Calculated properties

crystal & space group & system & method & result & expt. \\
\hline
Sn3Ge3N8 & Imm2, orthorhombic & Bi substitutional on Ge (Bi(Ge)) (4-fold site), substitution level 1/6 & DFT-PBEsol & lattice parameter along the a axis 6.170 angstrom; lattice parameter b 6.277 angstrom; lattice parameter c 8.772 angstrom; average distance from the impurity site to the 4 nearest atoms 2.218 angstrom; volume change per atom 4.518 % & - \\
LuCoMnSi2 & I-4m2, tetragonal & (1 0 0) face, 7.7 Å thick film & DFT-PBE & net magnetization 0.54 μB/atom & - \\
InGaPSb & R3m, rhombohedral & (11-20) face, 6.4 Å thick film & DFT-PBEsol & E_vac − E_VBM 4.85 eV & - \\
orthorhombic TiNiSi & - & (1 0 0) face, 6.1 Å thick film & DFT-r2SCAN & work function Φ 4.66 eV & - \\
rock-salt RbH & Fm-3m & (110) surface, 4.2 Å film & DFT-PBEsol & E_vac − E_VBM 3.25 eV & - \\
palladium monoselenide & P63/mmc, hexagonal & - & DFT-PBE & volume per atom 18.8 Å³/atom & PdSe (P42/mbc): volume = 19.50 Å³/atom (153 K, diffraction) \\
silver aluminum ditelluride & I-42d, tetragonal & - & PET-OMAD-S+D3(BJ) (machine-learned potential) & volume per atom 28.9 Å³/atom & volume = 29.31 Å³/atom (diffraction) \\
Sn4GeC3 & P-43m, cubic & Ga substitutional on Sn (Ga(Sn)), 25% Ga doping & DFT-PBE & lattice parameter along the a axis 5.269 angstrom; average distance from the impurity site to the 4 nearest atoms 2.185 angstrom; volume change per atom -6.158 % & - \\